[MACE-MPA-0 (machine-learned potential)] O6SbTlZr2 (Amm2) (remark: without LO-TO splitting): highest-frequency Γ mode without LO–TO splitting = 689 cm^-1
[EAM (force field)] PdNi (P-3m1) (remark: without LO-TO splitting): highest-frequency Γ mode without LO–TO splitting = 267 cm^-1
[PET-OMat-S (machine-learned potential)] Co6Mn3SbZn2 (P-3m1) (remark: without LO-TO splitting): highest-frequency Γ mode without LO–TO splitting = 266 cm^-1
[PET-MAD-S 1.6 (machine-learned potential)] W3MoO12 (P4) (remark: without LO-TO splitting): highest-frequency Γ mode without LO–TO splitting = 1026 cm^-1
[vdW-DF-cx] GaInS2 (P6_3mc) (remark: without LO-TO splitting): highest-frequency Γ mode without LO–TO splitting = 327 cm^-1
[PBE] AlCuTe2 (I-42d), -2.4% uniaxial deformation along [110] (remark: without LO-TO splitting): highest-frequency Γ mode without LO–TO splitting = 314 cm^-1
[SevenNet-0+D3(BJ) (machine-learned potential)] AlGaInO6Sc (R3), -0.75% uniaxial deformation along [0001] (remark: without LO-TO splitting): highest-frequency Γ mode without LO–TO splitting = 658 cm^-1
[GFN1-xTB (tight binding)] rock salt NTi, +2.25% equibiaxial strain in (001), other strain components zero (remark: without LO-TO splitting): highest-frequency Γ mode without LO–TO splitting = 284 cm^-1
[SevenNet-l3i5+D3(BJ) (machine-learned potential)] O6Pb2ScTa (Amm2) (remark: without LO-TO splitting): highest-frequency Γ mode without LO–TO splitting = 728 cm^-1 [expt.: O6Pb2ScTa (Fm-3m): highest zone-centre phonon = 830 cm⁻¹ (Raman scattering)]
[MACE-MPA-0 (machine-learned potential)] RuNiCl6, sheet (remark: without LO-TO splitting): highest-frequency Γ mode without LO–TO splitting = 305 cm^-1
[SevenNet-l3i5 (machine-learned potential)] CoRu (Pm) (remark: without LO-TO splitting): highest-frequency Γ mode without LO–TO splitting = 309 cm^-1
[PW91] Au2Sc (I4/mmm) (remark: without LO-TO splitting): highest-frequency Γ mode without LO–TO splitting = 216 cm^-1
[Stillinger-Weber (force field)] SSeW, sheet, biaxially strained in plane by +2% (remark: without LO-TO splitting): highest-frequency Γ mode without LO–TO splitting = 483 cm^-1
[PBE] cubic BaO3Zr (remark: without LO-TO splitting): highest-frequency Γ mode without LO–TO splitting = 470 cm^-1 [expt.: highest zone-centre phonon = 516 cm⁻¹ (cubic perovskite, single crystal, infrared reflectivity with Kramers-Kronig analysis)]
[PET-OMat-S+D3(BJ) (machine-learned potential)] Au3S3Sb (R3c) (remark: without LO-TO splitting): highest-frequency Γ mode without LO–TO splitting = 352 cm^-1
[LDA] InTe, sheet (remark: without LO-TO splitting): highest-frequency Γ mode without LO–TO splitting = 212 cm^-1